DFT results

| Formula | Symmetry | System | experiment | Functional | Calculated electronic band gap [eV] |
|---|---|---|---|---|---|
| Pb2SnTiO6 | P4mm | - | - | HSEsol | 3.44 |
| Hf3S5Se | - | sheet, +1.5% biaxial strain in its plane | - | rev-vdW-DF2 | 1.35 |
| tetragonal Ga$_2$S$_2$Te | I4$_1$md, tetragonal | P = 1 GPa | - | revPBE | 2.09 |
| cubic ZnS | - | - | band gap 3.54 eV (zincblende, 300 K, direct) | LDA | 2.06 |
| BaSrV2S6 | P-6m2 | - | - | HSE | 0.00 |
| YNbO4 | P-4m2 | - | YNbO4 (monoclinic fergusonite, C2/c): band gap 4.56 eV (powder, 300 K, diffuse reflectance) | HSE | 3.15 |
| β-Si$_3$N$_4$ | - | (10-10)-plane biaxial strain: +0.5% | unstrained Si3N4 (amorphous): band gap 5.0 eV (298 K) | PBE0@PBE | 6.35 |
| hexagonal SrHg$_2$ | P6/mmm, hexagonal | - | - | PBEsol+D3(BJ) | 0.00 |
| hexagonal Li$_2$AuAgSn$_2$ | P-6m2, hexagonal | (0001)-plane biaxial strain: +1% | - | rSCAN | 0.00 |
| tetragonal KLaHf$_2$O$_6$ | I-42m, tetragonal | - | - | GGA-PBEsol | 4.07 |
| YLuSi2O7 | C2 | -1.6% uniaxial strain along [001] | - | GGA-PBE | 4.79 |
| SnSSe | - | atomically thin sheet | - | MS2 | 1.38 |
| SiO2 | P6222 | +1.6% biaxial strain in the (11-20) plane, other dimensions held | unstrained SiO2 (quartz, P3121): band gap 9.3 eV (single crystal, 298 K, indirect) | GGA-PBE | 5.33 |
| trigonal SiC$_2$ | P-3m1, trigonal | (0001)-plane biaxial strain: -0.5% | - | r²SCAN | 0.44 |
| hexagonal WMoTe$_4$ | P-6m2, hexagonal | - | - | HSE06@PBE | 1.15 |
| TiMn$_2$ Laves phase | - | (0001) in-plane biaxial strain of +2%, no out-of-plane cell relaxation | - | LDA | 0.00 |